crystal  space group  case  theory  result  observed
SnSe2  P42/nmc  -  r²SCAN+rVV10  energy of formation -0.38 eV per atom  SnSe2 (P-3m1): formation enthalpy = -120 kJ/mol (298 K, thermochemical tables)
orthorhombic Ba3TiTe5  No. 44  -  r²SCAN+rVV10  energy of formation -1.64 eV per atom  -
tetragonal Sr4Ga8Ge15  No. 121  (301) surface plane  r²SCAN+rVV10  surface energy 1.04 J/m²  -
monoclinic ScWB4  No. 10  -  r²SCAN  energy of formation -0.61 eV per atom  -
cubic Bi2Ti2O7  No. 227  -  G₀W₀@r²SCAN (with r²SCAN's spin-orbit coupling added)  calculated least direct gap by G0W0 with spin-orbit coupling 3.60 eV; calculated excess of the least direct gap over the band gap by G0W0 with spin-orbit coupling 0.00 eV  -
monoclinic InSb2Se4Cl  No. 12  -  r²SCAN  static permittivity 38.3  -
Ta5W4B2  P4/mbm  (113) surface  r²SCAN  surface energy 3.29 J/m²  -
Cs2Au3Zn3  R-3m  -  r²SCAN  volume 29.1 Å³ per atom  -
cubic YCu3O3  No. 204  -  r²SCAN+U  bulk modulus 106 GPa  -
cubic LiSc3C  No. 221  -  r²SCAN  volume 19.4 Å³ per atom  -
orthorhombic Ga5AsN6  No. 36  carriers: electrons  HSE06 with spin-orbit coupling where it matters, at 300 K  density-of-states mass of the electrons in HSE06 1.85 mₑ  -
orthorhombic Sc5Pt2Au3Sn3Bi2  No. 44  temperature: 300, bands: hse06, carriers: holes, doping: 19  AMSET without the carriers' screening of phonons (r²SCAN's bands fitted to HSE06's, with spin-orbit coupling)  Seebeck coefficient with 10¹⁹ holes per cm³ at 300 K by AMSET 278 μV/K; peak power factor with holes at 300 K by AMSET 50.7 μW/(cm K²); peak power factor with holes at 300 K by AMSET along the best axis 52.4 μW/(cm K²); ratio of the best axis's peak power factor with holes at 300 K by AMSET to the worst axis's at that doping 1.1; peak figure of merit with holes at 300 K for an assumed lattice 0.86  -
tetragonal SrPb3O  No. 129  -  r²SCAN  shear modulus 20 GPa; Young's modulus 51 GPa  -
BiScS3  R3m  -  HSE06  calculated least direct gap 2.05 eV  -
orthorhombic Zr2Nb2MoN6  No. 63  -  r²SCAN  volume 11.5 Å³ per atom  -
orthorhombic Pd2B  No. 58  -  r²SCAN  volume 12.7 Å³ per atom  volume = 12.47 Å³/atom (diffraction)